Task: estimate the PBEsol result for Ti3Ir2AgGaAl2 (Amm2).
Answer: B_0 173 GPa

Q: What does r2SCAN-L give for SrPbCl4 (P4/mmm)?
A: The hole effective mass (harmonic mean over directions) is 1.443 m_e.

Task: estimate the HSE06 result for KHI2 (I4/mcm) (+3% biaxial strain in the (001) plane, other dimensions held).
Answer: lowest q = 0 optical phonon frequency ν_opt (minus sign if imaginary) 21.99 cm⁻¹

Q: What does r2SCAN+D3(BJ)-ATM give for Zr4InN2S (P-6m2) (on the lattice of Zr4InC2S)?
A: The electronic density of states near the Fermi level (within about 0.2 eV) is 0.406 states/eV per atom.

Task: estimate the PBE0 result for CaAlGeH (P3m1).
Answer: calculated lowest direct band-gap energy E_dir 2.486 eV

Task: estimate the PBEsol result for Zn3S2Te (I-4m2) (-1% uniaxial strain along [001]) (remark: without LO-TO splitting).
Answer: highest Γ-point phonon frequency 303 cm⁻¹

Task: estimate the r2SCAN+D3(BJ) result for TaNbO2Br4I2 (Cm).
Answer: mean atomic volume 28.0 Å3/atom

Q: What does r2SCAN+D3(BJ) give for Cd2Sc3InO8 (R-3m)?
A: The mean atomic volume is 13.1 Å3/atom.

Q: What does rev-vdW-DF2 give for Hf3SSe2Te3 (P3m1) (-4.5% (0001) biaxial strain, out-of-plane dimension fixed)?
A: The electronic density of states near the Fermi level (within about 0.2 eV) is 0.269 states/eV per atom.

Task: estimate the PBEsol result for KNa2ZnH5 (Immm) ((001) in-plane biaxial strain of -1%) (remark: without LO-TO splitting).
Answer: highest Γ-point phonon frequency 1330 cm⁻¹

Task: estimate the rVV10 result for ZrIr2SSe5 (Cm).
Answer: electronic density of states near the Fermi level (within about 0.2 eV) 0.520 states/eV per atom

Task: estimate the LDA result for CuAgHgSiTe4 (I-4).
Answer: arithmetic mean of the Voigt and Reuss shear moduli 19.53 GPa, isotropic Young's modulus in the Voigt–Reuss–Hill (VRH) scheme 52.52 GPa, ω_max(Γ) of the simulation cell 344.6 cm⁻¹, Cu2HgSiTe4–Ag2HgSiTe4 mixing energy (I-42m endmembers as reference) -1.110 meV/atom, Poisson's ratio (Voigt–Reuss–Hill average) 0.344 and longitudinal wave speed c_L in a polycrystal 3.525 km/s

Experiment gives unstrained Te (P3221) a highest zone-centre phonon of 141 cm⁻¹ (Raman at room temperature).
Task: estimate the PBEsol+D3 result for Te (P3121) (+1% axial strain along [0001] at fixed cross-section) (remark: doubtful: it relaxed to a cell whose proportions differ from the given one's by over 8%; without LO-TO splitting).
Answer: highest Γ-point phonon frequency 127 cm⁻¹

Q: What does r2SCAN give for K2Na2MgZn3P4 (Fmm2) (under uniaxial strain of +2% in the [100] direction) (remark: without LO-TO splitting)?
A: The highest Γ-point phonon frequency is 340 cm⁻¹.

Q: What does rev-vdW-DF2 give for ScAg5 (P4/mmm) (remark: doubtful: it includes the strain energy of another functional's geometry)?
A: The E_f is -0.11 eV/atom.

Task: estimate the HISS result for HfNi4Au (F-43m).
Answer: electronic density of states near the Fermi level (within about 0.2 eV) 0.397 states/eV per atom, arithmetic mean of the Voigt and Reuss shear moduli 97.75 GPa, isotropic Young's modulus in the Voigt–Reuss–Hill (VRH) scheme 254.1 GPa, second-order elastic constant C11 327.5 GPa, second-order elastic constant C12 153.4 GPa and second-order elastic constant C44 105.6 GPa